Simulation summary

formula & space group & system & lab value & theory & remark & result \\
\hline
Ti2Cr2AlC3 MAX phase & - & Mn_Cr, 8.33% Mn doping & - & r²SCAN & - & unit cell dimension a 3.000 Å; lattice parameter c 22.72 Å; mean dopant–neighbour distance over the 3 closest atoms 1.983 Å; lattice volume change on a per-atom basis -0.199 % \\
orthorhombic Cu2ZnSiS4 & - & - & a = 7.437, b = 6.4, c = 6.139 Å (single crystal, 296 K, single-crystal X-ray diffraction, on the paper's own axes) & HSE & - & unit cell dimension a 7.355 Å; length of lattice vector b 6.481 Å; lattice parameter c 6.151 Å \\
VSbO5 & C2/c & - & - & r²SCAN & - & unit cell dimension a 7.100 Å; length of lattice vector b 8.627 Å; lattice parameter c 7.206 Å \\
Ba2CoPtO6 & I4/mmm & - & - & GGA-PBEsol & not the ground state & unit cell dimension a 5.624 Å; lattice parameter c 7.969 Å \\
monoclinic ZrMo2O8 & C2/m, monoclinic & - & - & r2SCAN+rVV10 & - & unit cell dimension a 9.712 Å; length of lattice vector b 6.024 Å; lattice parameter c 5.382 Å \\
cubic CoPt7 & Fm-3m, cubic & Ir_Co, 1 of 4 replaced & - & r²SCAN & - & unit cell dimension a 7.832 Å; mean dopant–neighbour distance over the 12 closest atoms 2.784 Å; lattice volume change on a per-atom basis 0.468 % \\
tetragonal Sc12In3Sn & P4/mmm, tetragonal & Cd_In (site 1 of 2), 1 of 6 replaced & - & r²SCAN & - & unit cell dimension a 4.522 Å; lattice parameter c 18.06 Å; mean dopant–neighbour distance over the 12 closest atoms 3.196 Å; lattice volume change on a per-atom basis -0.155 % \\
Ca2SnO4 & Pbam & W substituting for Sn, 1 in 4 & - & r²SCAN & - & unit cell dimension a 5.707 Å; lattice volume change on a per-atom basis -0.437 % \\
rhombohedral ScIn2AlO6 & R3, rhombohedral & - & - & r²SCAN & - & unit cell dimension a 5.284 Å; lattice parameter c 14.08 Å \\
TaIrSi & Pnma & Ag substituting for Ta, 25% Ag & - & r²SCAN & - & unit cell dimension a 6.378 Å; length of lattice vector b 3.854 Å; lattice parameter c 7.249 Å; mean dopant–neighbour distance over the 15 closest atoms 2.968 Å; lattice volume change on a per-atom basis 1.220 % \\
AgPbSeF & P4/nmm & - & - & r²SCAN & - & unit cell dimension a 4.127 Å; lattice parameter c 9.528 Å \\
BaNi2Ge & P63/mmc & Si substituting for Ge, 1 in 8 & - & r²SCAN & - & unit cell dimension a 4.122 Å; lattice parameter c 11.10 Å; mean dopant–neighbour distance over the 6 closest atoms 2.365 Å; lattice volume change on a per-atom basis -0.463 % \\
tetragonal MgCuIn4 & I4/mcm, tetragonal & - & - & r²SCAN & - & unit cell dimension a 6.918 Å; lattice parameter c 11.12 Å \\
orthorhombic Ta3B4 & Immm, orthorhombic & - & a = 3.133 Å (on the paper's own axes) & r²SCAN & - & unit cell dimension a 3.135 Å; length of lattice vector b 3.285 Å; lattice parameter c 14.01 Å \\
Fe2CoGe & P4/mmm & - & - & GGA-PBEsol & - & unit cell dimension a 3.479 Å; lattice parameter c 3.737 Å \\
monoclinic Hg3ZrSe2Cl6 & P21/c, monoclinic & - & a = 6.633, c = 13.113 Å (diffraction, on the paper's own axes) & rVV10 & - & unit cell dimension a 6.550 Å; length of lattice vector b 7.583 Å; lattice parameter c 13.37 Å; cell angle beta (conventional cell) 92.96 deg \\